Computed values

Crystal & Symmetry & System & Theory & Mean atomic volume [Å3/atom] & observed \\
\hline
orthorhombic Y8C2BiP3 & Amm2 & - & PET-OMat-S (machine-learned potential) & 23 & - \\
monoclinic C7H5IO2 & P2_1 & - & HSE06+D3 & 12 & volume = 11.98 Å³/atom (153 K, diffraction) \\
monoclinic Hg3Zn4Te7 & Cm & - & r2SCAN meta-GGA & 31 & - \\
orthorhombic V2Cr2Al5 & Immm & +1% biaxial strain in the (001) plane & rVV10 & 14 & - \\
tetragonal Rh4CuZnGa2 & I4mm & - & r2SCAN meta-GGA & 13 & - \\
trigonal Hf3C2N & P-3m1 & - & GGA-PBEsol & 12 & - \\
cubic Nb4Ti4Ru4Al3Ga & P-43m & - & GGA-PBEsol & 15 & - \\
triclinic HfTiMo2O10 & P-1 & +1.6% uniaxial strain along [001] & r2SCAN+rVV10 & 15 & - \\
BaAu2SiS3Se & C2 & C2 order with 50% unlike pairs & HSE06 hybrid DFT & 26 & - \\
tetragonal Sr2HFBr2 & P-4m2 & - & HSE06 hybrid DFT & 22 & - \\
hexagonal bismuth(III) fluoride (BiF3) & P6_3/mmc & at 2.5 GPa & PET-OMAD-S (machine-learned potential) & 13 & BiF3 (Fm-3m) at ambient pressure: volume = 12.09 Å³/atom (295 K, diffraction) \\
LuNi5 & P6/mmm & +3% uniaxial strain along [0001] & PET-OMat-S (machine-learned potential) & 13 & unstrained LuNi5 (P6/mmm): volume = 13.39 Å³/atom (diffraction) \\
orthorhombic Rh2Pt7 & Fmmm & - & GGA-PBEsol & 15 & - \\
cubic Cu4As6N12O & I-43m & at 9 GPa & GGA-PBEsol & 12 & - \\
rhombohedral MoCo3Si4 & R3 & -1.5% biaxial strain in the (10-10) plane & r2SCAN meta-GGA & 12 & - \\
hexagonal CrV3C2N2 & P-6m2 & - & GGA-PBEsol & 9 & - \\
C16H22O8 & P-1 & - & r2SCAN+D3(BJ) & 9 & volume = 9.77 Å³/atom (293 K, diffraction) \\
NiAg2CuIn2 & P3m1 & - & GGA-PBEsol & 16 & - \\
tetragonal Ba4SnCl10 & I4/m & - & PET-MAD-S 1.6 (machine-learned potential) & 32 & - \\
monoclinic Nb2Ni7 & C2/m & - & PET-OMat-S (machine-learned potential) & 12 & - \\
tetragonal UPdSb2 & P4/nmm & - & PET-OMat-S (machine-learned potential) & 23 & - \\
rhombohedral CdSiBr6 & R-3 & - & GGA-PBEsol & 26 & - \\
W3Sn & Pm-3n & - & HSE06 hybrid DFT & 17 & - \\
tetragonal Al8Pb & I4/mmm & - & r2SCAN+rVV10 & 18 & - \\